formula	symmetry	functional	remark	magnetization M [Bohr magnetons per atom]	lab value
Cd2Re2O7	Fd-3m	HSE06+D3	-	0.36	-
CeSn3	Pm-3m	r2SCANh	in its own antiferromagnetic order	0.00	-
T′-Nd2CuO4	I4/mmm	vdW-DF2	4f moments left out	0.02	-
B2 AlRu	Pm-3m	revTPSS	-	0.00	-
rock-salt EuO	-	r2SCAN	-	3.48	saturation moment per atom = 3.4 μB (ground state)
hcp Y	P63/mmc	vdW-DF3-opt2	-	0.00	-
Ca2CuO3	Immm	r2SCANh	in its own antiferromagnetic order	0.00	-
C40 NbSi2	-	revPBE	-	0.00	-
Heusler Pd2SnTi	Fm-3m	SCAN	-	0.00	-
Mn3S12Sb4Sm2	C2/m	revTPSS	in its own antiferromagnetic order; 4f moments left out	0.00	-
α-Dy	-	optB88-vdW	4f moments left out	0.00	saturation moment per atom = 10 μB (hcp, 0 K)
AlB2-type B2U	-	LDA	-	0.00	-
Ge3La5	P63/mcm	r2SCAN+D3	-	0.18	-
Mo3Sb7	Im-3m	RPBE	-	0.00	-
hedenbergite (CaFeO6Si2)	-	r2SCAN0	-	0.40	-
potassium blue bronze (K3Mo10O30)	-	r2SCAN+D4	-	0.00	-
I2Mo	Cmce	revPBE+D3	-	0.00	-
AlCu2Mn Heusler alloy	-	r2SCAN+D3	-	0.94	saturation moment per atom = 0.9 μB (single crystal, 4 K, vibrating sample magnetometer)
As2Na2OTi2	I4/mmm	PBEsol	in its own antiferromagnetic order	0.00	-
Pt2Tm	Fd-3m	r2SCAN+rVV10	4f moments left out	0.00	-
B6Gd	Pm-3m	vdW-DF3-opt2	in its own antiferromagnetic order	0.00	-
cubic spinel CdCr2O4	-	rev-vdW-DF2	in its own antiferromagnetic order	0.00	-
Heusler AlCo2Ti	-	BLYP	-	0.25	saturation moment per atom = 0.175 μB (L2_1)
A15 Nb3Sn	-	PBE0	-	0.00	-
brownmillerite-type Ca2Fe2O5	-	rev-vdW-DF2	in its own antiferromagnetic order	0.00	-
zincochromite (Cr2O4Zn)	-	r2SCANh	in its own antiferromagnetic order	0.00	-
bcc Fe	-	PBE+D3	-	2.13	saturation moment per atom = 2.22 μB (from saturation magnetisation)
Al2Gd	Fd-3m	vdW-DF2	-	2.44	saturation moment per atom = 2.32 μB (C15)
MnO4S	Cmcm	HSE06+D3	D3 may have made this false; in its own antiferromagnetic order	0.00	-
chalcopyrite AgFeSe2	I-42d	vdW-DF-cx	in its own antiferromagnetic order	0.00	-
B2 TiNi	Pm-3m	r2SCAN+D3	-	0.00	-
marcasite FeTe2	-	PBE+D3	-	0.00	-